DFT results

Calculations on BaSrSi$_4$ (space group I$\bar{4}$m2, no. 119) (+0.75% biaxial strain in the (001) plane) with PBE yield a DOS within ~0.2 eV of E$_F$ of 0.301 states/eV per atom. With PBEsol, we obtain for CuIn$_4$ (space group I4/mmm, no. 139) an E$_f$ of 0.06 eV atom⁻¹. Calculations on BiInGa$_2$O$_6$ (space group R3, no. 146) (+3.6% shear strain between [1-100] and [0001]) with PBEsol (remark: doubtful) yield a hole effective mass (harmonic mean over directions) of 2.126 m₀. Calculations on MnNiCr$_2$O$_6$ (space group R3, no. 146) with r²SCAN yield a largest local spin magnetic moment μ$_{spin}$ of 3.270 Bohr magnetons. Calculations on Bi$_2$SbTe$_3$ (space group P3m1, no. 156) (+2.4% uniaxial strain along [1-100], other dimensions held) with PBE+D3(BJ) yield an average nearest-neighbor distance of 3.085 Å, a smallest first-neighbour distance of tellurium of 3.022 Å and a maximum first-shell Te–neighbour separation r$_{max}$ of 3.510 Å. Calculations on HfZr$_2$GeO$_8$ (space group I$\bar{4}$, no. 82) (+0.5% biaxial strain in the (001) plane) with HSE06@PBE yield a calculated band gap of 6.20 eV. Calculations on Pt$_2$CuHg (space group Fm$\bar{3}$m, no. 225) with PET-MAD-S 1.6 (machine-learned potential) yield an E$_f$ of 0.00 eV atom⁻¹. Calculations on silica (space group P6$_3$22, no. 182) (+2.4% biaxial strain in the (10-10) plane) with SevenNet-0+D3(BJ) (machine-learned potential) yield a volume per atom of 16.4 Å³/atom. In experiments on unstrained SiO2 (P3121), the volume is 12.58 Å³/atom (diffraction). Calculations on SnCdO$_2$ (space group P4mm, no. 99) with LDA yield an E$_f$ of -1.18 eV atom⁻¹. With PET-OMat-S+D3(BJ) (machine-learned potential), we obtain for sphalerite zinc telluride (at 4 GPa) a volume per atom of 26.3 Å³/atom. Experimentally, ZnTe (F-43m) at ambient pressure has a volume of 28.22 Å³/atom (diffraction). With HSE06@PBE, we obtain for rubidium bromide (space group Pm$\bar{3}$m, no. 221) (-1% biaxial strain in the (001) plane) a calculated direct gap E$_g$,dir of 5.846 eV. When unstrained RbBr (Fm-3m) is measured, the band gap is 7.2 eV. With PBEsol, we obtain for TiSi$_4$C$_5$ (space group R3m, no. 160) (+2% biaxial strain in the (0001) plane) a conduction-band effective mass of 0.87 m₀. Calculations on ScGaAl$_4$N$_6$ (space group Cm, no. 8) with PET-OMat-S (machine-learned potential) yield a K$_0$ of 177 GPa. With PET-OMat-S+D3(BJ) (machine-learned potential), we obtain for SrScGeH (space group P$\bar{6}$m2, no. 187) a wavenumber of the lowest-lying optical phonon at the Brillouin zone centre (negative if imaginary) of 102.0 cm⁻¹. Calculations on ZnPb$_4$SSe$_4$ (space group I4mm, no. 107) with rev-vdW-DF2 (remark: doubtful: the gap is so narrow that the bands may be inverted) yield a conduction-band effective mass of 0.20 m₀. With SevenNet-0 (machine-learned potential), we obtain for Pd$_2$Ni$_2$SiGe$_3$ (space group Pm, no. 6) (-1% biaxial strain in the (001) plane) a strain energy of 1.065 meV atom⁻¹ and an avg. in-plane stress (+ = tension) of -1.172 GPa. Calculations on Na$_2$HgI$_4$ (space group I$\bar{4}$, no. 82) (+2% biaxial strain in the (001) plane, other dimensions held) with r²SCAN yield an average nearest-neighbor distance of 2.919 Å, a smallest first-neighbour distance of sodium of 3.084 Å and a maximum first-shell Na–neighbour separation r$_{max}$ of 3.117 Å. With PBEsol, we obtain for ZrNb$_2$N$_3$ (space group P$\bar{3}$m1, no. 164) an E$_f$ of -1.46 eV atom⁻¹. With PBEsol, we obtain for Au$_4$CuAl$_5$ (space group P$\bar{6}$m2, no. 187) a volume per atom of 15.9 Å³/atom. Calculations on InBAlN$_3$ (space group P2$_1$, no. 4) (-2.4% uniaxial strain along [010]) with PBE yield a calculated direct gap E$_g$,dir of 2.571 eV. With SevenNet-l3i5+D3(BJ) (machine-learned potential), we obtain for orthorhombic LGSe an E$_f$ of -0.91 eV atom⁻¹. Calculations on MgPdF$_4$ (space group Cmmm, no. 65) with PBEsol yield a DOS within ~0.2 eV of E$_F$ of 0.791 states/eV per atom. Calculations on BiCu$_3$S$_3$ (space group R$\bar{3}$, no. 148) with PBE yield a volume per atom of 19.2 Å³/atom. When BiCu3S3 (P212121) is measured, the volume is 19.26 Å³/atom (diffraction). Calculations on CaZn$_2$ (space group P6/mmm, no. 191) with LDA yield a volume per atom of 19.9 Å³/atom.